Simulation summary

With HSE06, we obtain for Cs2PdI3Cl3 in R3m, #160 a theoretical band gap of 1.1 eV.
With r2SCAN+rVV10, we obtain for orthorhombic KHfF<sub>5</sub> in C222<sub>1</sub>, No. 20 a magnetic moment of 0.0 μB/atom.
With r2SCAN, we obtain for KBiO2 in C2/c an electron effective mass of 0.67 m_e.
With r2SCAN, we obtain for orthorhombic ZrNiSi<sub>3</sub> in Cmmm, No. 65 a resistivity at 300 K of a square wire 8 nm wide in r2SCAN of 54.1 μΩ cm.
When WSb2O6 (P-1) is measured, the band gap is 2.38 eV (nanostructure, UV-vis absorption edge of a suspension). Calculations on monoclinic WSb<sub>2</sub>O<sub>6</sub> in Pc, No. 7 with r2SCAN+rVV10 yield a theoretical band gap of 2.1 eV.
Calculations on Ca2AgSi3 in Fmmm with r2SCAN yield a logarithmic mean energy of the phonons that couple of 20.1 meV and a product of λ and the phonons' mean square energy in r2SCAN of 103 meV².
Calculations on monoclinic GeP<sub>2</sub>Br<sub>2</sub> in P2<sub>1</sub>, No. 4 with r2SCAN+rVV10 (remark: or more) yield a hole mass in the heaviest direction of 50 mₑ.
Calculations on cubic LiLuHg<sub>2</sub> in Fm-3m, No. 225 with r2SCAN yield a theoretical band gap of 0.0 eV.
With r2SCAN, we obtain for monoclinic La<sub>2</sub>AgSeBr<sub>5</sub> in Pm, No. 6 a density of 5.64 g/cm³, an energy above competing phases of 57 meV/atom and a cohesive energy of 4.10 eV/atom.
Calculations on ZrMoSi in P-62m with r2SCAN yield a volume of 17 Å³/atom.
With PBEsol, we obtain for trigonal Cs<sub>3</sub>V<sub>5</sub>O<sub>14</sub> in P31m, No. 157 a volume of 18 Å³/atom.
With r2SCAN, we obtain for ilmenite-type CuVO3 in R-3 a volume of 10 Å³/atom.
Calculations on rhombohedral Li<sub>2</sub>CdZnP<sub>2</sub> in R3m, No. 160 with r2SCAN yield a volume of 17 Å³/atom.
Calculations on cubic strontium dinitrate in Pa-3, No. 205 with r2SCAN+rVV10 yield a magnetic moment of 0.0 μB/atom.
With r2SCAN+rVV10, we obtain for SbTeI in P3m1 (remark: without LO-TO splitting) a highest zone-center phonon of 181 cm-1.
Calculations on hexagonal NaLiTe in P6<sub>3</sub>mc, No. 186 with at 0 K, r2SCAN yield a largest clamped Pockels coefficient r of 7.70 pm/V, a largest clamped n³r of 87.5 pm/V and a clamped n³r over the permittivity along the field in the best direction of 5.39 pm/V.
Calculations on In4GeSiS4 in P3m1 with HSE06 yield a theoretical band gap of 1.7 eV.
Calculations on monoclinic K<sub>3</sub>F<sub>7</sub> in C2/m, No. 12 with r2SCAN+rVV10 yield a density of 2.78 g/cm³ and a cohesive energy of 2.76 eV/atom.
Calculations on orthorhombic Na<sub>3</sub>Sc(BO<sub>3</sub>)<sub>2</sub> in Pnnm, No. 58 with G0W0@r2SCAN yield a least direct gap by G0W0 from r2SCAN of 5.97 eV and an excess of the least direct gap over the band gap by G0W0 from r2SCAN of 0.00 eV.
Calculations on orthorhombic HfTi<sub>2</sub>O in Cmmm, No. 65 with PBEsol yield a magnetic moment of 0.0 μB/atom.
Calculations on hexagonal BaSi<sub>3</sub> in P6<sub>3</sub>/mmc, No. 194 with r2SCAN yield a theoretical band gap of 0.0 eV.
Calculations on tetragonal PtMoS in P4/nmm, No. 129 with isotropic Eliashberg theory in PBEsol yield a superconducting temperature by isotropic Eliashberg theory of 0.0 K.
With HSE06, we obtain for rhombohedral RbScO<sub>2</sub> in R-3m, No. 166 a theoretical least direct gap of 5.32 eV, a density of 4.61 g/cm³ and an energy above competing phases of 17 meV/atom.
Calculations on tetragonal NbGa<sub>3</sub> in I4/mmm, No. 139 with r2SCAN yield a resistivity at 300 K of 24 μΩ cm.